Calculations on tetragonal CuAgScY (P4mm) with HSE03 yield a DOS within ~0.4 eV of E<sub>F</sub> of 0.625 states/eV per atom. Calculations on the (001) surface of monoclinic CuNbTe<sub>2</sub> (P2<sub>1</sub>/m) (film 20.6 angstroms in thickness) with r²SCAN yield a mean distance to the closest neighbouring atom of 2.599 Å, a slab thickness between the outermost nuclei of 18.95 Å and a shortest nearest-neighbor distance of 2.498 Å. With PBEsol, we obtain for the (100) surface of tetragonal MgLiCsS<sub>2</sub> (I-4m2) (film 4.2 angstroms in thickness) an ionization potential (IP) of 4.59 eV. Calculations on Ti6W3Co2Ni (Cmmm) with PBEsol yield a ΔH<sub>f</sub> of -0.21 eV per atom. Calculations on hexagonal GaLaIn (P-62m) with BEEF-vdW yield a DOS within ~0.4 eV of E<sub>F</sub> of 0.640 states/eV per atom. With PBEsol, we obtain for the (100) surface of LaIrRhSb2 (P4/nmm) (4.6 Å film) a vacuum work function of 3.73 eV. Calculations on a Li<sub>Cd</sub> center in tetragonal Cd<sub>4</sub>Pt<sub>2</sub>Ba (P4<sub>2</sub>/mnm) (1/16 substitution) with r²SCAN yield a DOS within ~0.4 eV of E<sub>F</sub> of 0.357 states/eV per atom. With rVV10, we obtain for an As<sub>Se</sub> center (site 3 of 4) in triclinic ordered GaTe<sub>0.375</sub>Se<sub>0.5</sub>S<sub>0.125</sub> (P1) (1/8 substitution) a cell length a of 3.966 Å, a lattice constant b of 6.876 Å, a cell length c of 16.48 Å, a mean dopant–neighbour distance over the 3 closest atoms of 2.457 Å and a relative change in volume per atom of -0.938 %. Calculations on the (110) surface of tetragonal AlIr<sub>2</sub>W (P4/mmm) (film 8.0 angstroms in thickness) with r²SCAN+SOC yield a DOS within ~0.2 eV of E<sub>F</sub> of 0.587 states/eV per atom. With r²SCAN, we obtain for a neutral Si<sub>Co</sub> center in tetragonal CoRuSr<sub>2</sub>Si<sub>2</sub> (P-4m2) (24 atoms per supercell) an average outward movement of the atoms coordinating the defect site of 0.185 Å and a largest displacement magnitude among host-lattice atoms of 0.208 Å. Calculations on the (10-10) surface of trigonal molybdenum hemicarbide (Mo<sub>2</sub>C) (P-31m) (film 18.0 angstroms in thickness) with vdW-DF-cx yield a DOS within ~0.2 eV of E<sub>F</sub> of 0.746 states/eV per atom. With PBEsol, we obtain for Zr substituting for Fe in FeB (Cmcm) (1 in 12) a cell length a of 2.909 Å, a lattice constant b of 7.602 Å, a cell length c of 2.949 Å, a mean dopant–neighbour distance over the 7 closest atoms of 2.320 Å and a relative change in volume per atom of 5.538 %. With LDA, we obtain for tetragonal GaIn<sub>2</sub>Te<sub>2</sub>Se (I4mm) a DOS within ~0.4 eV of E<sub>F</sub> of 0.439 states/eV per atom. Calculations on a sheet of UNI (P4/nmm) (1 layer) with r²SCAN+D3(BJ) yield a net magnetization of 0.67 μB/atom. With PBEsol, we obtain for orthorhombic Ga<sub>2</sub>NiBa (Cmcm) a volume per atom of 21.2 Å³/atom. Calculations on a Zn<sub>Al</sub> center (site 4 of 4) in trigonal ordered In<sub>0.125</sub>Ga<sub>0.375</sub>Al<sub>0.5</sub>N (P3m1) (1/12 substitution) with DD-r²SCANH yield a calculated E<sub>LUMO</sub> − E<sub>HOMO</sub> of 0.000 eV. With BEEF-vdW, we obtain for orthorhombic uranium monosilicide (USi) (Pnma) a DOS within ~0.2 eV of E<sub>F</sub> of 1.696 states/eV per atom, an electron spin polarization in an energy window around E<sub>F</sub> of 40.19 % and a largest local spin magnetic moment μ<sub>spin</sub> of 1.693 μB. Calculations on the (11-20) surface of trigonal TlRbS (P3m1) (film 6.4 angstroms in thickness) with BLYP+D3 yield a calculated E<sub>gap</sub> of 1.58 eV. Calculations on the (001) surface of tetragonal Sn<sub>2</sub>PdMg<sub>2</sub> (I4<sub>1</sub>/amd) (film 4.9 angstroms in thickness) with HISS (remark: doubtful) yield a vacuum work function of 4.05 eV. With HSE12s+SOC, we obtain for the (010) surface of monoclinic Bi<sub>2</sub>ZnO<sub>4</sub> (C2/m) (film 8.5 angstroms in thickness) a CBM depth below vacuum of 2.95 eV. Calculations on the (010) surface of TiV2C2 (Immm) (4.0 Å film) with LDA yield a DOS within ~0.2 eV of E<sub>F</sub> of 0.845 states/eV per atom. Calculations on SnGe2Si3C2 (Pm) with PBEsol yield a DOS within ~0.4 eV of E<sub>F</sub> of 0.284 states/eV per atom. With PBEsol, we obtain for a Cu<sub>Ni</sub> center (site 3 of 4) in tetragonal Ni<sub>3</sub>Fe<sub>2</sub>Mn (P4/mmm) (16.7% Cu doping) a DOS within ~0.4 eV of E<sub>F</sub> of 1.045 states/eV per atom, an electron spin polarization in an energy window around E<sub>F</sub> of 0.55 %, a cell spin magnetic moment of 15.45 μB and a largest local spin magnetic moment μ<sub>spin</sub> of 2.540 μB. With r²SCAN, we obtain for an As<sub>S</sub> center in a sheet of zirconium disulphide (ZrS<sub>2</sub>) (1/24 substitution) a cell length a of 3.687 Å, a distance between the outermost atomic planes of 3.113 Å, a mean dopant–neighbour distance over the 3 closest atoms of 2.703 Å and a relative change in area per atom of -0.300 %. With PBEsol, we obtain for a neutral Co vacancy in Co2AuS4 (I41/amd) (28-atom cell) a DOS within ~0.4 eV of E<sub>F</sub> of 0.536 states/eV per atom. Calculations on tetragonal Li<sub>2</sub>AgNaRb<sub>4</sub>Te<sub>4</sub> (I-42m) with r²SCAN (remark: doubtful) yield a hole effective mass (harmonic mean over directions) of 0.894 m_0. Calculations on the (010) surface of monoclinic V<sub>3</sub>Se<sub>4</sub> (C2/m) (film 5.0 angstroms in thickness) with HSE06 (remark: not the ground state) yield a largest local spin magnetic moment μ<sub>spin</sub> of 2.156 μB. As measured, undoped V2O5 (orthorhombic layered (Pmmn)) has an optical gap of 2.3 eV (single crystal, 300 K, transmission EELS). With r²SCAN+D3(BJ)-ATM, we obtain for a Pt<sub>V</sub> center in B-divanadium pentoxide (25% Pt doping) a calculated largest gap near E<sub>F</sub> of 0.825 eV and a calculated E<sub>LUMO</sub> − E<sub>HOMO</sub> of 0.069 eV. Calculations on cubic NiCu<sub>5</sub>Se<sub>8</sub> (F-43m) with TM (remark: doubtful: it includes the strain energy of another functional's geometry) yield a ΔH<sub>f</sub> of -0.01 eV per atom. With PBEsol, we obtain for a Rh<sub>Be</sub> center in wurtzite beryllium monoxide (1/18 substitution) a calculated E<sub>LUMO</sub> − E<sub>HOMO</sub> of 1.017 eV. With LDA, we obtain for trigonal Sn<sub>3</sub>TiS<sub>8</sub> (P-3m1) a calculated largest gap near E<sub>F</sub> of 0.443 eV and a calculated E<sub>LUMO</sub> − E<sub>HOMO</sub> of 0.443 eV. With r²SCAN, we obtain for the (100) surface of orthorhombic ordered Cd<sub>0.2</sub>Hg<sub>0.2</sub>Zn<sub>0.6</sub>Se (Imm2) (film 6.2 angstroms in thickness) a CBM depth below vacuum of 3.93 eV.